Simulation summary

hexagonal close-packed Lu, [0001] axis strained by -2.25%, remaining dimensions unchanged by DFT-PBE (remark: without LO-TO splitting) → top zone-centre optical mode 132 1/cm
alpha-PbO2-type O2Ti by DFT-r2SCAN → average volume per atom 10.2 Å3/atom; vs measured: O2Ti (P42/mnm): volume 10.38 Å³/atom (diffraction)
Ag3Ca3PSb2 (P-6) by PBE+rVV10L (remark: doubtful: it includes the strain energy of another functional's geometry) → ΔHf -0.71 eV/atom
LiNbO3 (P21/c), +3% uniaxial deformation along [010] by DFT-PBEsol → calculated band-gap energy 3.36 eV; vs measured: unstrained LiNbO3 (ferroelectric, R3c): optical gap 3.78 eV (direct, optical absorption)
RbGeI3 (Pm-3m) by DFT-HSE06 → calculated minimum direct band gap 0.491 eV
Al2Ni9Pd (P4/mmm) by PET-OMat-S (machine-learned potential) → average volume per atom 11.5 Å3/atom
AlCu (P63/mmc), in the SnCu lattice by DFT-PBE → ρλ along the c-axis 7.015 10⁻¹⁶ Ω m²
GeInSr (Pnma), +3% uniaxial deformation along [100] by MACE-MPA-0 (machine-learned potential) → average volume per atom 28.2 Å3/atom
B3NSb2 (P3m1) by DFT-PBE → density ρ 5.483 g/cc, mean nearest-neighbour (NN) spacing 1.957 angstrom, a-axis length 3.467 angstrom, unit-cell parameter c 16.87 angstrom, average distance from the Sb site to its 4 nearest neighbors 2.225 angstrom
zinc-blende GaP, (110) biaxial strain, ε = -2% by GFN1-xTB (tight binding) (remark: without LO-TO splitting) → top zone-centre optical mode 325 1/cm; vs measured: unstrained GaP (zinc blende, F-43m): highest zone-centre phonon 367.3 cm⁻¹ (300 K, Raman scattering)
ClLiPY (R3m), +2.25% biaxial (0001) strain at constant perpendicular cell length by HSE06@PBE → calculated band-gap energy 2.89 eV
Br3Cs2I3Sn (R3m), (11-20) biaxial strain, ε = +2% by DFT-r2SCAN → ε⊥ (normal to the (11-20) plane) -1.048 %
O3W (P4/nmm), (001) biaxial strain, ε = +0.8% by HSE06@PBE → calculated band-gap energy 2.21 eV; vs measured: unstrained O3W (phase not stated): band gap 2.7 eV (indirect, approximate)
CaH4Sr (Pmn21) by HSE06@PBE → calculated band-gap energy 4.04 eV
BiSbSTe2 (R3m) by DFT (LDA) → elastic tensor component C33 67.01 GPa, elastic tensor component C44 45.04 GPa, ν_VRH 0.260
Hf2N3Nb2 (R3m) by DFT-r2SCAN → calculated band-gap energy 0.00 eV
alpha-Cr2O3, (10-10) biaxial strain, ε = -1% by DFT-PBEsol → calculated band-gap energy 1.37 eV; vs measured: unstrained Cr2O3 (R-3c): band gap 3.3 eV (crystalline)
Li3O4Sb (I4/mmm), +2.4% biaxial (001) strain at constant perpendicular cell length by DFT-PBEsol → calculated minimum direct band gap 2.107 eV
Cu2ClBr (P3m1) by GFN1-xTB (tight binding) → electron effective mass m* 0.38 m_e
CdSb4 (P21/c) by revPBE+D3(BJ) → calculated band-gap energy 0.00 eV
Co2NiPt (P4/mmm) by DFT (LDA) → mean density of states in a window of roughly ±0.2 eV centred on EF 1.077 states/eV per atom, mean Fermi velocity ⟨vF⟩ 3.311 10⁵ m/s, DOS spin polarization near EF -63.70 %, largest atomic spin magnetic moment 1.802 μB
MgNi3O4 (R-3m), 1.5 GPa by DFT-PBEsol → average volume per atom 8.8 Å3/atom
CSiTi2 (R-3m), 2 GPa by PET-OMat-S (machine-learned potential) → average volume per atom 12.9 Å3/atom
GeSi3 (R3m), (0001) biaxial strain, ε = -3% by PET-OMat-S (machine-learned potential) → E(ε) − E(0) 24.13 meV atom⁻¹, average in-plane stress (tensile positive) -6.306 GPa
O'3-NaNiO2 (C2/m) by DFT-PBE → lowest zone-center optical phonon frequency (negative if imaginary) 179.5 1/cm
HgSe2Zn (P3m1), (0001) biaxial strain, ε = -1% by Stillinger-Weber (force field) → average volume per atom 25.0 Å3/atom
BaCuHfO4 (I4mm) by PET-OMat-S (machine-learned potential) (remark: without LO-TO splitting) → top zone-centre optical mode 616 1/cm
B2Fe5Si (I4/mcm), [001] axis strained by +1.5%, remaining dimensions unchanged by RPBE → mean density of states in a window of roughly ±0.4 eV centred on EF 0.814 states/eV per atom, DOS spin polarization near EF -41.03 %, largest atomic spin magnetic moment 2.146 μB
CoAgSn2 (P-3m1) by DFT-PBEsol → mean density of states in a window of roughly ±0.2 eV centred on EF 0.646 states/eV per atom, mean Fermi velocity ⟨vF⟩ 5.364 10⁵ m/s
AsGaInSb (P3m1) by PBE+D3(BJ) → mean density of states in a window of roughly ±0.2 eV centred on EF 0.094 states/eV per atom
Pt10Sn3Zn3 (Amm2), +2.4% biaxial (100) strain at constant perpendicular cell length by SevenNet-0 (machine-learned potential) → E(ε) − E(0) 17.13 meV atom⁻¹, average in-plane stress (tensile positive) 6.295 GPa
CaO6SnTi2 (Fm-3m) by SevenNet-0 (machine-learned potential) (remark: without LO-TO splitting) → top zone-centre optical mode 818 1/cm